DFT results

- rhombohedral N$_2$SiZn (R3m, no. 160): PET-MAD-S 1.6 (machine-learned potential) min. optical phonon freq. at Γ (imag. as negative) 181.4 cm^-1
- PbS, ultrathin sheet: PBE+SOC CBM effective mass 0.16 mₑ
- rhombohedral N$_2$PtTi (R-3m, no. 166): PET-OMat-S (machine-learned potential) elastic constant C$_{11}$ 283.8 GPa, elastic constant C$_{12}$ 243.4 GPa, elastic constant C$_{13}$ 164.5 GPa, elastic constant C$_{33}$ 260.8 GPa, elastic constant C$_{44}$ -293.6 GPa
- trigonal CdPbSSe (P3m1, no. 156), uniaxial strain ∥ [11-20]: +1%, transverse dimensions constant: r2SCAN meta-GGA theoretical minimum direct band gap 1.184 eV
- monoclinic HfO$_6$Sr$_2$Zr (P2$_1$/c, no. 14), ε$_{biax}$ = +2.4% in the (001) plane: GGA-PBEsol CBM effective mass 0.62 mₑ
- tetragonal Mn$_4$SeTe$_3$ (P4mm, no. 99), ε$_{biax}$ = -0.5% in the (001) plane: rev-vdW-DF2 net spin moment 0.00 Bohr magnetons per atom
- trigonal SSeW (P3m1, no. 156), uniaxial [11-20] strain of +0.75%: GFN1-xTB (tight binding) atomic volume 18.0 A^3/atom
- K (R-3m): SevenNet-l3i5 (machine-learned potential) atomic volume 75.0 A^3/atom; vs lab value: K (Im-3m): volume 71.77 Å³/atom (66 K, diffraction)
- cubic Mo$_2$NbTi (Fm-3m, no. 225): PET-MAD-S 1.6 (machine-learned potential) min. optical phonon freq. at Γ (imag. as negative) 151.6 cm^-1
- tetragonal AlInN$_4$Y$_2$ (P-4m2, no. 115): MACE-MPA-0 (machine-learned potential) ΔE$_f$ -1.00 eV atom⁻¹
- MoS$_2$, ultrathin sheet, strained +2.4% along both in-plane axes: RPBE E$_{vac}$ − E$_{CBM}$ 4.58 eV
- tetragonal Ba$_2$O$_6$TaTi (P4/mmm, no. 123), uniaxial [001] strain of +0.8%: r2SCAN meta-GGA theoretical electronic band gap 0.00 eV
- TiNbO4 (Cmmm): GGA-PBEsol length of lattice vector a 6.619 angstrom, b lattice parameter 6.750 angstrom, lattice parameter c 2.957 angstrom, theoretical density 5.148 g/cm³, average nearest-neighbor distance 1.984 angstrom
- trigonal AlAsBiP (P3m1, no. 156): GGA-PBE density of electronic states g(E) within roughly 0.2 eV on either side of the Fermi level 0.125 states/eV per atom
- S$_2$Se$_2$SnTi, ultrathin sheet, strained +4.5% along both in-plane axes: revPBE (remark: doubtful: it includes the strain energy of another functional's geometry) energy relative to the unstrained structure 14.82 meV atom⁻¹
- orthorhombic BaHfO$_6$SnSr (Pmmm, no. 47), uniaxial [010] strain of -0.8%: r2SCAN meta-GGA CBM effective mass 0.37 mₑ
- WTeReSe9 (P3m1): r2SCAN meta-GGA density of electronic states g(E) within roughly 0.4 eV on either side of the Fermi level 0.422 states/eV per atom
- cubic perovskite LaCrO3: GGA-PBEsol (remark: not the ground state) largest local magnetic moment (spin contribution) 2.515 μ_B; vs lab value: LaCrO3 (perovskite, Pnma): ordered moment 2.8 μB (for Cr)
- HfZr2NbO8 (Pmm2, no. 25), -1.6% [001] uniaxial strain: MACE-MPA-0 (machine-learned potential) energy relative to the unstrained structure 2.823 meV atom⁻¹, stress along the uniaxial loading direction (positive for tension) -5.085 GPa
- orthorhombic Co$_5$Eu$_2$GaY$_3$ (Cmcm, no. 63): PBE+U largest local magnetic moment (spin contribution) 6.770 μ_B
- monoclinic GePt$_8$Si$_7$ (Pm, no. 6): revTPSS density of electronic states g(E) within roughly 0.4 eV on either side of the Fermi level 0.254 states/eV per atom
- trigonal AlGaN$_2$ (P3m1, no. 156), ε$_{biax}$ = +0.75% in the (0001) plane: PET-OMat-S (machine-learned potential) energy relative to the unstrained structure 1.659 meV atom⁻¹, average of the two in-plane principal stresses (tension taken as positive) 3.118 GPa
- trigonal NbSe$_3$TeW (P3m1, no. 156): rev-vdW-DF2 length of lattice vector a 3.435 angstrom, lattice parameter c 13.11 angstrom, theoretical density 7.947 g/cm³, average nearest-neighbor distance 2.610 angstrom, shortest Te–X distance (X in the first shell) 2.733 angstrom, longest Te–neighbour distance in the first coordination sphere 2.733 angstrom
- Hf3ZrO8 (P-43m): SevenNet-l3i5 (machine-learned potential) min. optical phonon freq. at Γ (imag. as negative) -130.3 cm^-1
- SnGeSe2 (R-3m): PET-OMat-S (machine-learned potential) min. optical phonon freq. at Γ (imag. as negative) -78.46 cm^-1
- hexagonal OZn (P6$_4$22, no. 181): PBE+D3(BJ) atomic volume 10.9 A^3/atom; vs lab value: OZn (P63mc): volume 11.90 Å³/atom (293 K, diffraction)
- tetragonal FeNi$_6$Pt (P4/mmm, no. 123): optB88-vdW (remark: doubtful: it includes the strain energy of another functional's geometry) ΔE$_f$ -0.06 eV atom⁻¹
- zinc-blende CdS (F-43m), +2% uniaxial strain along [111]: GGA-PBE length of lattice vector a 5.933 angstrom, theoretical density 4.597 g/cm³, average nearest-neighbor distance 2.566 angstrom, shortest S–X distance (X in the first shell) 2.566 angstrom, longest S–neighbour distance in the first coordination sphere 2.578 angstrom, mean transverse strain ε$_{trans}$ -0.574 %; vs lab value: unstrained CdS (cubic, F-43m): density 4.82 g/cm³; unstrained CdS (zincblende, F-43m): a = 5.82 Å (300 K)
- tetragonal GeO$_2$TeTi (I4mm, no. 107): GGA-PBEsol (remark: doubtful: the gap is so narrow that the bands may be crossed or inverted) theoretical minimum direct band gap 0.714 eV
- MgCd5As4 (P-42m): rSCAN theoretical electronic band gap 0.00 eV
- trigonal N$_2$NiSi (P3m1, no. 156), sheared by +4.5% between the [11-20] and [0001] axes: r2SCAN meta-GGA density of states at the Fermi energy 0.550 states/eV per atom, mean Fermi speed 2.663 10⁵ m/s
- rhombohedral CNTaZr (R3m, no. 160): GGA-PBEsol theoretical density 10.84 g/cm³, average nearest-neighbor distance 2.221 angstrom, length of lattice vector a 3.179 angstrom, lattice parameter c 15.66 angstrom, ⟨d$_{NN}$⟩ (Zr site, 6-fold coordination) 2.293 angstrom